First-principles data

Formula; Space group; Case; Theory; Remark; Magnetic moment [Bohr magnetons per atom]; experimental value
Ru3VTa2Si3; Amm2; constrained to the Zr2VRu3Si3 lattice; SCAN; -; 0.25; -
PdTiCu2; P4/mmm; -; LDA; -; 0.06; -
ordered MnS0.5Se0.5; P3m1; -; PW91; not the ground state; 2.47; -
AlMnLa2O6; P4/mmm; -; vdW-DF-cx; doubtful; 0.35; -
CuMnP; P-62m; -; GGA-PBE; -; 0.61; -
RuLaBa2O6; R-3; under 2.5 GPa; WC; -; 0.30; -
Fe3CoPt4; C2/m; +0.5% uniaxial strain along [001]; GGA-PBE; -; 1.54; -
FeLiP2O7; P21; ferromagnetic (001) planes stacked antiferromagnetically; HSE06; -; 0.00; -
triclinic V2CoO6; -; -; r²SCAN; -; 0.11; saturation moment per atom = 0.3556 μB (single crystal, in a saturating field, magnetisation)
SbVSe4; P-6m2; -; PBE+D2; -; 0.15; -
NiCoY2O6; P4mm; constrained to the Bi2CoNiO6 lattice; GGA-PBE; -; 0.15; -
NbCoSi2; Pmmm; constrained to the CoVSi2 lattice; optB86b-vdW; -; 0.00; -
Co17La2C3; R-3m; -; GGA-PBE; -; 0.93; -
NiAg; P4/mmm; uniaxial strain ε = -2.4% along [001]; r²SCAN; -; 0.19; -
NiPtCo3Fe5; Amm2; ε_biax = +2% in the (001) plane; LDA (VWN); -; 1.74; -
Ni2PdMn; P4mm; -; r²SCAN; -; 1.44; -
W2V2Se7Te; P3m1; constrained to the Ta2W2Se7Te lattice; r2SCAN+rVV10; -; 0.17; -
AlMo4S8; F-43m; ε_biax = +0.75% in the (001) plane; LDA; -; 0.00; -
TiV3O6; R3; -; r²SCAN; -; 0.15; -
NiV6Si; Pm-3; -; PW91; -; 0.00; -
MnCsI3; P63/mmc; ε_biax = -1.2% in the (0001) plane; r²SCAN; -; 0.00; -
Cr23C6-type Ni20Hf3B6; -; -; GGA-PBE; -; 0.00; -
TiNbPb2O6; P4/mmm; uniaxial strain ε = +1% along [110]; r²SCAN; -; 0.07; -
VCuLa2O6; P4/mmm; -; GGA-PBE; -; 0.08; -
NbFeSe4; P2/m; under 3 GPa; r2SCAN+rVV10; -; 0.27; -
ZrCrAgSe4; P2/m; -; GGA-PBE; -; 0.43; -
MnVN; I41md; +4.5% strain along [100], no Poisson relaxation; GGA-PBE; doubtful; 0.35; -
2H-MnBaO3; P63/mmc; -; r²SCAN; -; 0.60; -
SnMnCl6; R3; ε_biax = +2% in the (0001) plane; rev-vdW-DF2; -; 0.62; -
CoFeMn2V2Ti2; P4mm; uniaxial strain ε = +1% along [001]; GGA-PBEsol; -; 0.08; -
Ru2SrBaO6; P4/mmm; -; LDA; -; 0.31; -
Co4AlSiO8; F-43m; -; r²SCAN; -; 0.93; -